First-principles data

- Ga$_{4}$SiTe$_{4}$ (space group I-4): HSEsol, of the electrons alone, at long wavelengths birefringence 0.021, refractive index 3.144
- Al$_{4}$Ga$_{2}$S$_{9}$ (space group Cc): r2SCAN energy of formation -1.1 eV per atom
- Ni$_{2}$Ag$_{3}$NaO$_{6}$ (space group R-3c): r2SCAN density 6.74 g/cm³, energy above competing phases 10 meV/atom, cohesive energy 3.81 eV/atom
- Rb2ZnAlAs2I (space group I-4m2), temperature: 300: r2SCAN lattice thermal conductivity along c at 300 K by the Boltzmann equation in r2SCAN 0.61 W/(m K)
- CaB2C14 (space group Pm): r2SCAN net moment 0.0 μB per atom
- Lu2Br5Cl (space group Pnc2): r2SCAN density 4.99 g/cm³, cohesive energy 4.23 eV/atom
- Ni$_{2}$TeS$_{3}$ (space group P-3m1): r2SCAN+rVV10 net moment 0.0 μB per atom
- PbZnP$_{8}$ (space group P2$_{1}$/m), (10-1) surface plane: r2SCAN surface energy 0.3 J/m²
- Mg3B5C (space group Amm2), spin-orbit: if heavy: phonons alone in r2SCAN, at 300 K phonon-limited resistivity at 300 K 5.13 μΩ cm, mean free path of electrons at 300 K in r2SCAN, with any correction for spin-orbit coupling 33.9 nm
- SiO$_{2}$ (space group P6$_{1}$22): r2SCAN bulk modulus 119 GPa [measured: SiO2 (rutile type, P42/mnm): bulk modulus = 313 GPa (single crystal, single-crystal XRD compression)]
- La$_{5}$Ge$_{3}$N (space group P6$_{3}$/mcm): r2SCAN volume 27 Å³ per atom
- Ce$_{3}$La$_{7}$Ca$_{3}$N$_{13}$ (space group R3): r2SCAN theoretical band gap 1.1 eV
- Zn$_{5}$CuPd$_{3}$ (space group P-31m), (10-10) surface plane, same orientation, cut at a different position: r2SCAN surface energy 1.3 J/m²
- AuGaO2 (space group R-3m): r2SCAN+rVV10 net moment 0.0 μB per atom
- ThCr2Si2-type BaRu2As2 (space group I4/mmm): r2SCAN net moment 0.0 μB per atom
- In$_{2}$AuLi (space group Fm-3m): r2SCAN+rVV10 theoretical band gap 0.0 eV
- Nb$_{2}$AsSe (space group P-6m2): r2SCAN+rVV10 density 8.02 g/cm³, energy above competing phases 78 meV/atom, cohesive energy 5.61 eV/atom, states at Fermi level 0.57 per eV per atom
- SbBrF$_{2}$ (space group Cmc2$_{1}$): HSE06 theoretical band gap 4.8 eV
- VSi2O6 (space group C2/c): r2SCAN+U with the gap of HSE06, with independent particles film's extinction coefficient k at 193 nm 0.48, film's refractive index n at 193 nm 1.79
- ZrHfO$_{4}$ (space group I-4m2), temperature: 300: HSE06 lattice thermal conductivity along c at 300 K by the Boltzmann equation in HSE06 5.58 W/(m K)
- FeSbO$_{4}$ (space group I4$_{1}$md), temperature: 300: Boltzmann equation in PET-OMat, on a structure that the potential relaxed and DFT didn't share of the lattice thermal conductivity that is tunnelling between modes at 300 K by the Boltzmann equation in a learned potential 3.06 %, share of the heat-carrying phonons' scattering that is by four-phonon collisions at 300 K by the Boltzmann equation in a learned potential 3.3 %, free path beyond which half of the heat is carried at 300 K by the Boltzmann equation in a learned potential 62.9 nm, lattice thermal conductivity along a at 300 K by the Boltzmann equation in a learned potential 17.60 W/(m K), lattice thermal conductivity along b at 300 K by the Boltzmann equation in a learned potential 17.60 W/(m K), lattice thermal conductivity along c at 300 K by the Boltzmann equation in a learned potential 25.02 W/(m K)
- InTa$_{6}$Sb (space group Pm-3), (221) surface plane: PBEsol surface energy 2.2 J/m²
- CsTiWAsO8 (space group P3), temperature: 300: Boltzmann equation in PET-MAD, on a structure that the potential relaxed and DFT didn't share of the lattice thermal conductivity that is tunnelling between modes at 300 K by the Boltzmann equation in a learned potential 32.10 %, share of the heat-carrying phonons' scattering that is by four-phonon collisions at 300 K by the Boltzmann equation in a learned potential 20.2 %, free path beyond which half of the heat is carried at 300 K by the Boltzmann equation in a learned potential 2.8 nm, lattice thermal conductivity along a at 300 K by the Boltzmann equation in a learned potential 1.15 W/(m K), lattice thermal conductivity along b at 300 K by the Boltzmann equation in a learned potential 1.15 W/(m K), lattice thermal conductivity along c at 300 K by the Boltzmann equation in a learned potential 0.49 W/(m K)
- BiGeC2NH8S4 (space group P21): r2SCAN+rVV10 energy of formation -0.3 eV per atom
- chalcopyrite CdGeP$_{2}$ (space group I-42d): an optimally tuned hybrid (PBE-based) tuned share of exact exchange at short range 19.3 %, spread of the Wannier function that it's tuned on 4.08 Å²
- Sn$_{3}$Ge (space group Pmn2$_{1}$): r2SCAN volume 32 Å³ per atom
- MoCu$_{2}$O$_{4}$ (space group P2/c): r2SCAN+U volume 12 Å³ per atom
- HfCu$_{2}$Te$_{3}$ (space group Cc): HSE06 theoretical least direct gap 1.55 eV, density 6.53 g/cm³, energy above competing phases 210 meV/atom
- LaIr3SiB (space group P-6m2), (11-21) surface: r2SCAN surface energy 1.6 J/m²
- As$_{2}$S$_{3}$ (space group C2), (510) surface plane: r2SCAN+rVV10 surface energy 0.3 J/m²
- TaAlZn$_{2}$N$_{4}$ (space group Pna2$_{1}$): HSE06 theoretical least direct gap 4.11 eV, density 6.80 g/cm³, energy above competing phases 7 meV/atom
- CaWN2 (space group R3m): r2SCAN net moment 0.0 μB per atom